Task: estimate the GGA-PBE result for zirconium orthosilicate (space group F-43m).
Answer: average volume per atom 23.8 A^3/atom
Measurements on ZrSiO4 (I41/amd) find a volume of 10.88 Å³/atom (diffraction).

Task: estimate the LAK result for Ba2PbTiO6 (space group Fm-3m).
Answer: average volume per atom 14.6 A^3/atom

Task: estimate the SevenNet-0 (machine-learned potential) result for tungsten disilicide (space group P6/mmm).
Answer: average volume per atom 14.2 A^3/atom
In the lab, WSi2 (I4/mmm) shows a volume of 13.48 Å³/atom (diffraction).

Task: estimate the PBE+U result for ScAgCrO4 (space group Imma).
Answer: average volume per atom 12.4 A^3/atom

Task: estimate the MACE-MPA-0 (machine-learned potential) result for Hf2TiWN4 (space group P2/m).
Answer: average volume per atom 10.8 A^3/atom

Q: What does WC give for rock salt lead(II) telluride (space group Fm-3m)?
A: The average volume per atom is 33.2 A^3/atom.
Measurements on it find a volume of 33.61 Å³/atom (298 K, diffraction).

Task: estimate the MS2 result for SiGe (space group R-3m).
Answer: average volume per atom 21.4 A^3/atom

Task: estimate the LAK result for B2 PdAl.
Answer: average volume per atom 14.8 A^3/atom